antimonselite (Sb2Se3), -2% uniaxial strain along [001]
functional: r²SCAN+D3(BJ)
remark: without LO-TO splitting
highest Γ-point phonon frequency: 230 cm^-1
lab value: Sb2Se3 (Pnma): highest zone-centre phonon 213 cm⁻¹ (at 300 K, by Raman spectroscopy, on a single crystal)

CoPdNi2In in P3m1
functional: LDA
net spin moment: 0.53 Bohr magnetons per atom